Task: estimate the PBE result for Ge2Si [C2/m] (+1% (001) biaxial strain, out-of-plane dimension fixed) (remark: without LO-TO splitting).
Answer: top optical phonon 441 cm-1

Task: estimate the r²SCAN result for SnSi5 [P3m1] (+1.2% shear strain between [0001] and [11-20]).
Answer: theoretical smallest direct gap 0.692 eV

Task: estimate the PBEsol result for Fe2AsBr [P-6m2] (spins alternating (10-10) planes).
Answer: volume 17.4 Å³/atom

Task: estimate the Stillinger-Weber (force field) result for CdZn2SeTe2 [Cm] (+2.4% (010) biaxial strain, out-of-plane dimension fixed).
Answer: energy relative to the unstrained cell 13.14 meV/atom and mean in-plane stress, positive in tension 2.966 GPa

Measurements on MgBi2O6 (P42/mnm) find a = 4.826, c = 9.719 Å (trirutile, X-ray diffraction).
Q: What does r²SCAN give for MgBi2O6 [P42/mnm]?
A: The lattice constant a is 4.846 Å, the lattice constant c is 9.778 Å, the density is 7.784 g/cm³ and the mean distance to the nearest neighbour is 2.085 Å.

Q: What does PBE give for Sb2FeGaO6 [R3] (-3% biaxial strain parallel to (0001))?
A: The net moment is 0.50 μB/atom.

When Ge2N2O (Cmc21) is measured, the volume is 13.68 Å³/atom (diffraction).
Task: estimate the PBEsol result for Ge2N2O [Cmc21].
Answer: volume 13.8 Å³/atom

Q: What does r2SCAN+rVV10 give for Ba3HfTi2O9 [P4mm] (uniaxially strained by -3% along [001]) (remark: doubtful)?
A: The hole mass (harmonic mean over directions) is 1.268 m_e.

In experiments on unstrained NdMn2Si2 (ThCr2Si2 type, I4/mmm), the saturation moment per atom is 1.03 μB (powder, 4.2 K, at 20 kOe, Faraday method).
Task: estimate the PBEsol+U result for NdMn2Si2 [I4/mmm] (uniaxially strained by +2.25% along [110]).
Answer: net moment 1.30 μB/atom

Experiment gives Mg0.5Zn0.5O (alloy) a band gap of 4.5 eV (film).
Task: estimate the optB88-vdW result for MgZnO2 [Pmn21] (uniaxial [001] strain of +3%, laterally clamped).
Answer: theoretical band gap 1.75 eV

Q: What does MACE-MPA-0 (machine-learned potential) give for Hf2P [P-62m] (+3% biaxial strain parallel to (0001))?
A: The energy relative to the unstrained cell is 23.47 meV/atom and the mean in-plane stress, positive in tension is 6.701 GPa.

Q: What does LDA give for PtNiSi2 [Pmc21] (+2% biaxial strain in the (010) plane)?
A: The density of states within about 0.2 eV of the Fermi level is 0.227 states/eV per atom, the energy relative to the unstrained cell is 9.449 meV/atom and the mean in-plane stress, positive in tension is 5.695 GPa.

Q: What does PBE give for MnFeNi6 [P4/mmm]?
A: The energy of formation is -0.11 eV/atom.

Task: estimate the HSEsol result for Pb2SnSeTe2 [P-3m1].
Answer: theoretical band gap 0.66 eV

Q: What does PW91 give for a sheet of NbWS2Se2?
A: The density of states within about 0.2 eV of the Fermi level is 0.590 states/eV per atom.

In experiments on Rh (Fm-3m), the shear modulus is 153 GPa, the Young's modulus is 379 GPa (fcc), the C44 is 184 GPa (single crystal) and the transverse speed of sound is 3.465 km/s (polycrystal, 293 K).
Task: estimate the PBEsol result for fcc Rh.
Answer: density of states within about 0.2 eV of the Fermi level 1.267 states/eV per atom, mean Fermi velocity 6.208 10⁵ m/s, shear modulus (Hill average) 176.1 GPa, Young's modulus (Hill average) 441.3 GPa, elastic constant C44 213.9 GPa and transverse speed of sound in a polycrystal 3.735 km/s

Task: estimate the PBE result for CdZnSeTe [P3m1] (-1% biaxial strain parallel to (0001)).
Answer: volume 29.6 Å³/atom

Q: What does LDA give for L12 Cu3Au?
A: The lowest optical phonon at the zone centre (negative if imaginary) is 131.2 cm⁻¹.

Experimentally, unstrained CuGaS2 (chalcopyrite, I-42d) has a band gap of 2.38 eV (298 K).
Task: estimate the PBE result for CuGaS2 [P3m1] (+2% biaxial strain in the (10-10) plane, other dimensions held).
Answer: theoretical band gap 0.00 eV

Q: What does PBE give for Nd2CuO4 [I4/mmm] (remark: doubtful)?
A: The density of states within about 0.2 eV of the Fermi level is 0.298 states/eV per atom and the spin polarisation near the Fermi level is 49.21 %.

Q: What does PET-MAD-S 1.6+D3(BJ) (machine-learned potential) give for Ag2Al2Se3Te [C2] (remark: without LO-TO splitting)?
A: The top optical phonon is 353 cm-1.

Task: estimate the PBEsol result for SrAl2Ag [P4/mmm].
Answer: volume 21.3 Å³/atom

Q: What does PBE give for HfSi2C3 [P63mc] (remark: doubtful)?
A: The static permittivity is 15.3.

Task: estimate the PBE result for Y2GeSiO7 [Cm] (+1.5% uniaxial strain along [001]).
Answer: energy relative to the unstrained cell 1.051 meV/atom and uniaxial stress, positive in tension 1.685 GPa